First-principles data

DFT (r2SCAN) run on aluminum tungstate (Al2W3O12) in Pbcn, #60, NSP calculation finished: density = 5.06 g/cm³, cohesive energy = 6.43 eV/atom; vs measured: Al2W3O12 (Pbcn): density = 5080 kg/m³
DFT (r2SCAN) run on DyIr2Si2 in I4/mmm, #139, (105) slab finished: work function = 4.0 eV
RPA, on RPBE's structures run on NdFe2Si2 in I4/mmm, #139, (001) slab, sites: 1 (remark: relaxed again to a c axis 6% shorter than its try's) finished: adsorption energy of H in the RPA = -0.25 eV, adsorption energy of N in the RPA = 0.29 eV, adsorption energy of H less that of N in the RPA = -0.54 eV
DFT (r2SCAN) run on Hf2Ga2Al in Fdd2, #43, (100) slab finished: surface energy = 1.8 J/m2
hybrid DFT (HSE06) run on sanbornite (barium disilicate) finished: calculated least direct gap = 6.77 eV
r2SCANh run on Ba3In4Bi4 in Immm, #71 finished: calculated band gap = 0.0 eV
HSEsol run on In15AlTe8S16 in Cm finished: calculated band gap = 2.5 eV
r2SCAN+U+rVV10 run on monoclinic Gd2MoO6 finished: density = 7.17 g/cm³, energy above competing phases = -58 meV/atom
rev-vdW-DF2 run on ScIn2Se4 in R-3m finished: net magnetic moment = 0.0 μB/atom
r2SCAN+rVV10 run on half-Heusler titanium nickel tin in F-43m, #216, (210) slab, NSP calculation finished: surface energy = 2.4 J/m2
the study of a defect (r2SCAN, against HSE06's band edges) run on rhombohedral potassium niobate, V_K finished: defect's formation energy in mid-gap, under the growth that favours it = 0.68 eV
DFT (r2SCAN) run on Zn2Co3O8 in P4_332, #212, O_i finished: binding energy of one added O atom = -1.25 eV, volume that one added O atom takes up = 6.8 Å³, change of the cell's net moment with one O atom added = 0.00 μB, size of the change of volume on adding one O atom = 6.77 Å³
DFT (r2SCAN) run on Gd7LuMo12O48 in Cm, #8 finished: density = 4.54 g/cm³, energy above competing phases = 11 meV/atom, cohesive energy = 6.17 eV/atom
DFT (r2SCAN) run on Heusler Ni2MnSn in Fm-3m finished: volume = 14 Å³/atom; vs measured: volume = 13.91 Å³/atom (diffraction)
DFT (r2SCAN) run on Mn4Co11Ge5 in R-3m finished: largest atomic moment = 3.29 μB, magnetisation = 1.31 T, size of the spin polarisation at Fermi level = 27 %, lead of parallel spins over the best other order = 27 meV per magnetic atom
DFT (r2SCAN) run on Y2RuZn4 in P4/nmm, #129 finished: bulk modulus = 99 GPa
DFT (r2SCAN) run on Ta2ReRu in Fm-3m, #225 finished: volume = 16 Å³/atom
r2SCAN+rVV10 run on Sr2ZnMoO6 in I4/m, #87, (100) slab (remark: about 0.6 eV more on a face of like energy) finished: semilocal electron affinity = 3.91 eV, semilocal ionisation energy = 6.38 eV
hybrid DFT (HSE06) run on scheelite-type barium molybdate in I4_1/a, #88 finished: calculated least direct gap = 5.58 eV, calculated band gap with spin-orbit coupling = 5.57 eV; vs measured: optical gap = 4.47 eV (scheelite, powder, ball-milled 30 min at 850 rpm, crystallite size 27 nm, UV-Vis absorption), optical gap = 4.5 eV (scheelite, powder, ball-milled 5 h at 500 rpm, crystallite size 24 nm, UV-Vis absorption)
DFT (r2SCAN) run on Ba3Si6O9N4 in P3, (0001) surface finished: surface energy = 1.0 J/m2
DFT (r2SCAN) run on Zr5SiSb3 in P6_3/mcm, #193, (21-30) slab finished: surface energy = 1.4 J/m2
hybrid DFT (HSE06) run on Cu2SnSe2S in Cmc2_1, #36 finished: calculated least direct gap = 0.46 eV
r2SCAN+rVV10 run on sulvanite Cu3NbTe4 finished: shear modulus = 25 GPa, Young's modulus = 62 GPa
hybrid DFT (HSE06) run on SiS4O14 in P2_1/c, #14 finished: calculated band gap = 7.4 eV